Calculations on Ba2RuInO6 (Fm-3m) with PBEsol+SOC (remark: not the ground state) yield a calculated band gap of 0.28 eV.
With r2SCANh+SOC, we obtain for Bi2Se3 (P21/m) (-3% biaxial strain in the (100) plane) a volume of 31.5 Å³/atom. In experiments on unstrained Bi2Se3 (R-3m), the volume is 28.38 Å³/atom (diffraction).
With r2SCAN, we obtain for NaAu2AlF6 (R-3) (remark: doubtful) a hole mass (harmonic mean over directions) of 4.851 m_e.
Calculations on epsilon-Ti2N (P42/mnm) with HSE06 yield a density of states within about 0.4 eV of the Fermi level of 0.347 states/eV per atom and a highest zone-centre vibration of the computed cell of 660.3 cm⁻¹.
Calculations on KLu2NbO6 (C2/m) with r2SCAN yield a static permittivity of 16.8.
With SCAN+rVV10, we obtain for α-AuO2F6 (under 2 GPa) a net moment of 0.11 μB/atom.
With DD-r2SCANH, we obtain for CaTlSbBr2Cl4 (C2) (+3% strain applied along the [001] axis) a calculated smallest direct gap of 4.964 eV.
With HSE06, we obtain for Sc4Ga2N (I4/mmm) an energy of formation of -0.99 eV/atom.